When Mn3Ni2AgP3 (Amm2, No. 38) (-0.8% biaxial strain in the (001) plane) is calculated with DFT (PBEsol), the lattice parameter a is 3.398 Å, the lattice constant b is 9.930 Å, the c lattice constant is 6.356 Å, the mass density is 7.478 g cm⁻³, the nearest-neighbor distance averaged over all atoms is 2.249 Å and the smallest first-neighbour distance of silver is 2.387 Å.
We ran DFT (LDA) on GeSi5 (C2/m, No. 12) and found that its lattice parameter a is 14.29 Å, its lattice constant b is 3.833 Å, its c lattice constant is 9.168 Å, its mass density is 2.932 g cm⁻³, its nearest-neighbor distance averaged over all atoms is 2.342 Å and its β (conventional cell) is 106.0 °.
When K5NiAs2 (P63/mmc, No. 194) is calculated with DFT (PBE), the lattice parameter a is 5.763 Å and the c lattice constant is 18.92 Å.
We ran DFT (PBE) on Eu2STe (P4/mmm, No. 123) and found that its lattice parameter a is 4.409 Å, its c lattice constant is 6.249 Å, its mass density is 6.338 g cm⁻³ and its nearest-neighbor distance averaged over all atoms is 3.118 Å.
When hexagonal MnTe (-2% biaxial strain in the (0001) plane) is calculated with DFT (PBE), the lattice parameter a is 4.005 Å, the c lattice constant is 6.516 Å, the mass density is 6.697 g cm⁻³, the nearest-neighbor distance averaged over all atoms is 2.829 Å, the smallest first-neighbour distance of manganese is 2.829 Å and the longest center-to-vertex distance in the Mn coordination polyhedron is 3.258 Å. Experiment gives unstrained MnTe (P63/mmc) a = 4.15, c = 6.76 Å (diffraction). Experiment gives unstrained MnTe (hexagonal, P63/mmc) a density of 6 g/cm³ (298 K).
When delta′-Ti2N (-0.75% biaxial strain in the (001) plane) is calculated with DFT (PBEsol), the lattice parameter a is 4.077 Å, the c lattice constant is 8.813 Å, the mass density is 4.976 g cm⁻³, the nearest-neighbor distance averaged over all atoms is 2.037 Å, the smallest first-neighbour distance of titanium is 2.037 Å and the longest center-to-vertex distance in the Ti coordination polyhedron is 2.045 Å. When unstrained Ti2N (P42/mnm) is measured, the density is 4.91 g/cm³ (X-ray density). When unstrained Ti2N (δ', I41/amd) is measured, a = 4.14, c = 8.805 Å (298 K, nominal composition, outside single-phase range).
When TeSe5 (P1) is calculated with DFT (PBEsol), the lattice parameter a is 4.089 Å, the lattice constant b is 6.639 Å, the c lattice constant is 6.668 Å, the mass density is 5.716 g cm⁻³, the nearest-neighbor distance averaged over all atoms is 2.489 Å and the smallest first-neighbour distance of selenium is 2.448 Å.
When Ta3NbC4 (Cmmm, No. 65) (-1.5% uniaxial strain along [001]) is calculated with DFT (PBE), the lattice parameter a is 6.374 Å, the lattice constant b is 8.978 Å, the c lattice constant is 3.117 Å, the mass density is 12.73 g cm⁻³, the nearest-neighbor distance averaged over all atoms is 2.227 Å and the smallest first-neighbour distance of niobium is 2.239 Å.
We ran r2SCAN+D3(BJ) on CaSn2ZnO4 (P4mm, No. 99) (at 2 GPa) and found that its lattice parameter a is 3.913 Å, its c lattice constant is 7.491 Å, its mass density is 5.889 g cm⁻³, its nearest-neighbor distance averaged over all atoms is 2.126 Å and its average nearest-neighbor distance at the 4-coordinate Ca site is 2.258 Å.
We ran DFT (PBE) on Ca3CdF8 (Cmmm) (-2% uniaxial strain along [001]) and found that its lattice parameter a is 7.885 Å, its lattice constant b is 11.05 Å, its c lattice constant is 3.816 Å, its mass density is 3.840 g cm⁻³, its nearest-neighbor distance averaged over all atoms is 2.362 Å and its smallest first-neighbour distance of calcium is 2.361 Å.
When GeC3O8 (C2, No. 5) (+1% uniaxial strain along [100]) is calculated with DFT (r2SCAN), the lattice parameter a is 5.980 Å, the lattice constant b is 5.893 Å, the c lattice constant is 6.065 Å, the mass density is 3.678 g cm⁻³, the nearest-neighbor distance averaged over all atoms is 1.404 Å and the smallest first-neighbour distance of carbon is 1.362 Å.
When CdHgO2 (P4/mmm) (+0.8% biaxial strain in the (001) plane) is calculated with DFT (PBE), the lattice parameter a is 3.464 Å, the c lattice constant is 4.778 Å, the mass density is 9.991 g cm⁻³, the nearest-neighbor distance averaged over all atoms is 2.389 Å, the smallest first-neighbour distance of oxygen is 2.389 Å and the longest center-to-vertex distance in the O coordination polyhedron is 2.449 Å.
We ran DFT (PBE) on Pd6SiGe2 (P3, No. 143) (+2.4% biaxial strain in the (0001) plane) and found that its lattice parameter a is 6.844 Å, its c lattice constant is 3.379 Å, its mass density is 9.835 g cm⁻³, its nearest-neighbor distance averaged over all atoms is 2.517 Å, its smallest first-neighbour distance of palladium is 2.469 Å and its longest center-to-vertex distance in the Pd coordination polyhedron is 3.353 Å.
When Y3InN4 (R-3m) (at 20 GPa) is calculated with DFT (PBEsol), the lattice parameter a is 3.319 Å, the c lattice constant is 31.66 Å, the mass density is 7.217 g cm⁻³, the nearest-neighbor distance averaged over all atoms is 2.319 Å and the average nearest-neighbor distance at the 6-coordinate Y site is 2.337 Å.
We ran DFT (LDA) on LiMoPO5 (Pnma, No. 62) (-0.5% biaxial strain in the (100) plane) and found that its lattice parameter a is 7.301 Å, its lattice constant b is 6.473 Å, its c lattice constant is 7.222 Å, its mass density is 4.162 g cm⁻³, its nearest-neighbor distance averaged over all atoms is 1.677 Å and its smallest first-neighbour distance of molybdenum is 1.886 Å.
We ran DFT (r2SCAN) on GeSn4S2Te3 (I4mm) (at 1 GPa) and found that its lattice parameter a is 4.301 Å, its c lattice constant is 30.51 Å, its mass density is 5.852 g cm⁻³ and its nearest-neighbor distance averaged over all atoms is 2.803 Å.
We ran DFT (PBE) on InGaZnO4 (R3m, No. 160) (+0.75% biaxial strain in the (0001) plane) and found that its lattice parameter a is 3.381 Å, its c lattice constant is 25.93 Å, its mass density is 6.092 g cm⁻³, its nearest-neighbor distance averaged over all atoms is 2.012 Å, its smallest first-neighbour distance of oxygen is 1.952 Å and its longest center-to-vertex distance in the O coordination polyhedron is 2.227 Å. When InGaZnO4 (R-3m) is measured, the density is 6.1 g/cm³ (single crystal, epitaxial film, X-ray reflectivity).
When La3Ir8Ag (R3m) is calculated with DFT (PBEsol), the lattice parameter a is 5.358 Å, the c lattice constant is 26.38 Å, the mass density is 15.66 g cm⁻³, the nearest-neighbor distance averaged over all atoms is 2.772 Å, the smallest first-neighbour distance of lanthanum is 3.066 Å and the longest center-to-vertex distance in the La coordination polyhedron is 3.720 Å.
When InLiO (P4/mmm, No. 123) is calculated with DFT (LDA), the lattice parameter a is 2.932 Å, the c lattice constant is 4.424 Å, the mass density is 6.017 g cm⁻³ and the nearest-neighbor distance averaged over all atoms is 2.119 Å.
We ran DFT (PBEsol) on In2Ga3AlN6 (Cm, No. 8) (-1.5% biaxial strain in the (100) plane) and found that its lattice parameter a is 17.24 Å, its lattice constant b is 3.227 Å, its c lattice constant is 5.587 Å, its mass density is 6.207 g cm⁻³, its nearest-neighbor distance averaged over all atoms is 1.942 Å and its smallest first-neighbour distance of indium is 2.075 Å.
We ran DFT (PBEsol) on ScSbGe2Te2 (P4mm, No. 99) (-0.5% biaxial strain in the (001) plane) and found that its lattice parameter a is 3.894 Å, its c lattice constant is 9.108 Å, its mass density is 6.818 g cm⁻³, its nearest-neighbor distance averaged over all atoms is 2.895 Å, its smallest first-neighbour distance of germanium is 2.754 Å and its longest center-to-vertex distance in the Ge coordination polyhedron is 2.941 Å.
We ran DFT (PBEsol) on W2GeSi3 (Cmmm) (-1% uniaxial strain along [100]) and found that its lattice parameter a is 6.394 Å, its lattice constant b is 15.83 Å, its c lattice constant is 3.238 Å, its mass density is 10.63 g cm⁻³, its nearest-neighbor distance averaged over all atoms is 2.612 Å and its smallest first-neighbour distance of tungsten is 2.602 Å.
When FeB-type HfSi (Pnma) is calculated with DFT (PBEsol), the lattice parameter a is 6.825 Å, the lattice constant b is 3.759 Å, the c lattice constant is 5.201 Å, the mass density is 10.28 g cm⁻³ and the nearest-neighbor distance averaged over all atoms is 2.567 Å. As measured, it has a = 6.889, b = 3.772, c = 5.223 Å (diffraction, on the paper's own axes) and a density of 10.27 g/cm³ (FeB type).
We ran DFT (PBEsol) on a two-dimensional (2D) nanosheet of TiSnSe4 and found that its lattice parameter a is 3.578 Å, its lattice constant b is 6.537 Å, its nearest-neighbor distance averaged over all atoms is 2.581 Å, its vertical distance between the top and bottom atoms is 3.143 Å, its smallest first-neighbour distance of selenium is 2.559 Å and its longest center-to-vertex distance in the Se coordination polyhedron is 2.736 Å.
We ran DFT (PBE) on CaLaAlO4 (I4mm, No. 107) (+3% biaxial strain in the (110) plane) and found that its lattice parameter a is 3.757 Å, its c lattice constant is 12.74 Å, its mass density is 4.990 g cm⁻³, its nearest-neighbor distance averaged over all atoms is 2.108 Å, its smallest first-neighbour distance of oxygen is 1.890 Å and its longest center-to-vertex distance in the O coordination polyhedron is 2.381 Å.
We ran DFT (PBE) on Ir2Pd (I4/mmm, No. 139) and found that its lattice parameter a is 2.755 Å, its c lattice constant is 11.69 Å, its mass density is 18.38 g cm⁻³, its nearest-neighbor distance averaged over all atoms is 2.691 Å, its smallest first-neighbour distance of iridium is 2.659 Å and its longest center-to-vertex distance in the Ir coordination polyhedron is 2.804 Å.
When pyrophanite (MnTiO3) (R-3) is calculated with DFT (r2SCAN), the lattice parameter a is 5.123 Å, the c lattice constant is 14.23 Å, the mass density is 4.646 g cm⁻³, the nearest-neighbor distance averaged over all atoms is 1.927 Å, the smallest first-neighbour distance of oxygen is 1.886 Å and the longest center-to-vertex distance in the O coordination polyhedron is 2.244 Å. When it is measured, a = 5.139, c = 14.286 Å (powder) and the density is 4.54 g/cm³ (pyrophanite).
We ran DFT (r2SCAN) on WMoAl10 (P312, No. 149) (at 12 GPa) and found that its lattice parameter a is 4.740 Å, its c lattice constant is 8.630 Å, its mass density is 5.435 g cm⁻³, its nearest-neighbor distance averaged over all atoms is 2.671 Å, its smallest first-neighbour distance of tungsten is 2.674 Å and its longest center-to-vertex distance in the W coordination polyhedron is 2.737 Å.
We ran DFT (PBEsol) on InGa2Al2Sb5 (Imm2, No. 44) (at 2 GPa) and found that its lattice parameter a is 4.344 Å, its lattice constant b is 4.349 Å, its c lattice constant is 30.66 Å, its mass density is 5.258 g cm⁻³, its nearest-neighbor distance averaged over all atoms is 2.645 Å and its smallest first-neighbour distance of aluminum is 2.636 Å.
When Hf2ZrTiO8 (C2/m, No. 12) (-0.75% biaxial strain in the (001) plane) is calculated with DFT (PBE), the lattice parameter a is 9.528 Å, the lattice constant b is 6.308 Å, the c lattice constant is 4.869 Å, the mass density is 7.082 g cm⁻³, the nearest-neighbor distance averaged over all atoms is 2.024 Å and the smallest first-neighbour distance of hafnium is 2.060 Å.
When Ga4TeSe2S (P3m1, No. 156) (-0.5% uniaxial strain along [11-20]) is calculated with PBE+D3(BJ), the lattice parameter a is 3.815 Å, the c lattice constant is 16.01 Å, the mass density is 4.925 g cm⁻³, the nearest-neighbor distance averaged over all atoms is 2.470 Å, the smallest first-neighbour distance of gallium is 2.416 Å and the longest center-to-vertex distance in the Ga coordination polyhedron is 2.610 Å.
We ran PBE+D3(BJ) on HfZrS4 (C2/m) (+1% biaxial strain in the (100) plane) and found that its lattice parameter a is 13.06 Å, its lattice constant b is 3.653 Å, its c lattice constant is 6.325 Å, its mass density is 5.007 g cm⁻³, its nearest-neighbor distance averaged over all atoms is 2.546 Å and its smallest first-neighbour distance of hafnium is 2.541 Å.